Calculated properties

| crystal | space group | system | method | remark | result | experimental value |
|---|---|---|---|---|---|---|
| Mg3NbIr4 | P4/mmm | - | DFT-HSE06 | doubtful: it includes the strain energy of another functional's geometry | formation energy -0.64 eV/atom | - |
| La2PdZnAs2O2 | P-4m2 | +1.6% uniaxial strain along [100], other dimensions held | DFT (LDA) | - | computed band gap 0.00 eV | - |
| Ba2FeO2F2 | I4/mmm | - | DFT-PBEsol | - | formation energy -2.68 eV/atom | - |
| YNi2GeAs | Fmm2 | - | DFT-PBEsol | - | volume 15.5 Å³/atom | - |
| BaSeI | Immm | - | DFT-PBEsol | - | formation energy -1.71 eV/atom | - |
| Ag2BiAsO6 | C2 | - | DFT-PBEsol | - | formation energy -0.74 eV/atom | - |
| PtPbBiO6 | P312 | +2.4% biaxial strain in the (0001) plane, other dimensions held | DFT-HSE06 | without LO-TO splitting | highest zone-center phonon frequency 559 cm-1 | - |
| GaSbSSe3 | P1 | - | DFT-PBEsol | - | formation energy -0.22 eV/atom | - |
| HfV5W2 | I4/mmm | - | DFT-r2SCAN | - | resistivity from phonons at 300 K (in the basal plane) 25.55 μΩ cm; resistivity from phonons at 300 K (along c) 25.02 μΩ cm; electron-phonon coupling constant λ 1.166; electrons' mean free path at 300 K 2.211 nm | - |
| La2ZnAgGe2 | P-6m2 | - | DFT-r2SCAN | - | density of states within about 0.2 eV of the Fermi level 0.783 states/eV per atom; Drude plasma energy (mean over directions) 2.778 eV; Drude plasma energy (in the basal plane) 3.167 eV; Drude plasma energy (along c) 1.759 eV; resistivity times mean free path, ρλ (mean over directions) 19.09 10⁻¹⁶ Ω m²; resistivity times mean free path, ρλ (in the basal plane) 15.46 10⁻¹⁶ Ω m² | - |
| YNiHgGe2 | I-4m2 | - | DFT-HSE06 | - | computed band gap 0.00 eV | - |
| α-tin(II) sulfide | Pnma | +1.5% biaxial strain in the (001) plane | HISS | - | volume 25.5 Å³/atom | unstrained SnS (Pnma): volume 24.54 Å³/atom (diffraction) |
| Ba2LaRuO6 | R-3 | -0.75% biaxial strain in the (0001) plane | DFT-PBEsol | not the ground state | largest spin moment on one atom 1.663 μB; energy relative to the unstrained cell 0.970 meV/atom; mean in-plane stress, positive in tension -1.329 GPa | unstrained Ba2LaRuO6 (P-1): ordered moment 1.96 μB (powder, for Ru, neutron diffraction) |
| Nb4B2SnS | P-6m2 | - | DFT-r2SCAN | - | density of states within about 0.2 eV of the Fermi level 0.368 states/eV per atom | - |
| Ba4Zn2Sb3P | Cm | - | PET-MAD-S 1.6 (machine-learned potential) | - | volume 33.9 Å³/atom | - |
| AgInRuH6 | P312 | on the lattice of KInRuH6 | MACE-MPA-0 (machine-learned potential) | doubtful: a control may not isolate what it is meant to, or may not be quite as described | lowest optical phonon at the zone centre (negative if imaginary) -59.77 cm⁻¹ | - |
| MgCu2SiS4 | Pmn21 | +0.5% biaxial strain in the (001) plane | r2SCAN+D4 | - | mean electronic relative permittivity 6.005; long-wavelength refractive index (mean over directions) 2.450 | - |
| K2Li2HfTe4 | C222 | - | DFT-PBEsol | - | bulk modulus 14 GPa | - |
| TaMoSi | P-62m | - | DFT-r2SCAN | - | resistivity from phonons at 300 K (in the basal plane) 80.86 μΩ cm; resistivity from phonons at 300 K (along c) 36.99 μΩ cm; electron-phonon coupling constant λ 0.294; electrons' mean free path at 300 K 5.508 nm | - |
| Ru5Ge | P2/m | +1% uniaxial strain along [010] | DFT-HSE06 | - | density of states within about 0.2 eV of the Fermi level 0.717 states/eV per atom; energy relative to the unstrained cell 1.059 meV/atom; uniaxial stress, positive in tension 2.705 GPa | - |
| 1T-palladium diselenide | - | -2% uniaxial strain along [0001] | DFT-HSE06 | - | volume 20.0 Å³/atom | unstrained PdSe2 (Pbca): volume 21.20 Å³/atom (diffraction) |
| Ba2CaSe3 | P-3m1 | - | DFT-PBEsol | - | volume 31.6 Å³/atom | - |
| Mg2WCu3 | P4/mmm | - | SOGGA | without LO-TO splitting | highest zone-center phonon frequency 266 cm-1 | - |
| HfTi2SiC4 | P3m1 | +1.6% biaxial strain in the (0001) plane | DFT-PBEsol | - | volume 12.9 Å³/atom | - |